Calculated properties

L12 titanium trialuminide (Pm3̄m), +1.5% equibiaxial strain in (001) / rSCAN / atomic volume 15.8 Å³ per atom
SrPbSn2O6 (I-42m), +1.5% biaxial strain in the (100) plane / r²SCAN / atomic volume 13.7 Å³ per atom
orthorhombic Ru₂Ir₄CoCu (C222) / GGA-PBEsol / atomic volume 13.1 Å³ per atom
triclinic C₄H₁₂I₄N₂ (P1̄) / PET-OMAD-S (machine-learned potential) (remark: doubtful: it relaxed to a cell whose proportions differ from the given one's by over 8%) / atomic volume 14.8 Å³ per atom; vs observed: volume = 14.74 Å³/atom (295 K, diffraction)
rhombohedral NiFe (R3̄m) / EAM (force field) / atomic volume 11.2 Å³ per atom; vs observed: NiFe (P4/mmm): volume = 11.49 Å³/atom (diffraction)
Ba2TlP2 (Cmc21) / r²SCAN / atomic volume 33.0 Å³ per atom
orthorhombic LaCdAg₃Si₂ (Amm2) / GGA-PBEsol / atomic volume 18.9 Å³ per atom
cubic IrSn₂ (Fm3̄m) / MS2 / atomic volume 21.1 Å³ per atom; vs observed: volume = 21.22 Å³/atom (diffraction)
tetragonal lithium tetrachlorogallate (I4̄), at 2 GPa / GGA-PBEsol / atomic volume 22.4 Å³ per atom
Ag3InSe2 (R32) / r²SCAN / atomic volume 22.3 Å³ per atom
Nb2Pb (I4/mmm) / LDA / atomic volume 18.9 Å³ per atom
monoclinic HfVPt₂Se₈ (P2/m), FM ordering / r2SCAN+D3(BJ) / atomic volume 22.2 Å³ per atom
monoclinic In₂Al₄PSb₅ (Cm), -3.6% equibiaxial strain in (001) / r²SCAN / atomic volume 28.2 Å³ per atom
cubic RhPtNiGa (F4̄3m), +0.75% equibiaxial strain in (110) / GGA-PBEsol / atomic volume 13.3 Å³ per atom
orthorhombic copper zinc tin sulfide (Pmn2₁), at 8 GPa / PET-OMat-S+D3(BJ) (machine-learned potential) / atomic volume 18.0 Å³ per atom; vs observed: Cu2ZnSnS4 (I-4) at ambient pressure: volume = 20.02 Å³/atom (293 K, diffraction)
InAl2GaSb3As (Pm), +2% biaxial strain in the (001) plane / HSE / atomic volume 29.7 Å³ per atom
hexagonal U₂Nb (P6/mmm) / HSE / atomic volume 18.7 Å³ per atom
orthorhombic PdSiS (Pca2₁) / r²SCAN / atomic volume 16.4 Å³ per atom
monoclinic Zn₂Sb₂O₇ (C2/m), +1.2% [001] uniaxial strain / r²SCAN / atomic volume 14.3 Å³ per atom
rhombohedral ordered Mg₀.₅Zn₀.₅S₀.₅Se₀.₅ (R3m) / GGA-PBEsol / atomic volume 22.5 Å³ per atom
tetragonal Cu₆AgAuZn₄ (I4/mmm) / GGA-PBEsol / atomic volume 12.9 Å³ per atom
orthorhombic Ti₄IrNiAl₆ (Imm2) / HSE / atomic volume 14.9 Å³ per atom
trigonal ordered Ta₀.₅Nb₀.₅N (P3̄m1) / MS-B86bl / atomic volume 10.8 Å³ per atom
trigonal SnW₂Se₄Te₂ (P3m1) / rVV10 / atomic volume 24.9 Å³ per atom